DFT results

formula	symmetry	measured	theory	minimum direct band gap (evGW0) [eV]
orthorhombic BaS₄Sc₂	No. 62	-	evGW0 from r2SCAN	3.04
cotunnite hafnium oxide	No. 62	HfO2 (monoclinic, P21/c): smallest direct gap 5.61 eV (powder, 300 K, diffuse reflectance)	evGW0 from r2SCAN	5.54
monoclinic N₂SiSr	No. 14	band gap 4.2 eV (powder, diffuse reflectance)	evGW0 from r2SCAN	4.97
orthorhombic As₃KSi₃	No. 55	-	evGW0 from r2SCAN	2.52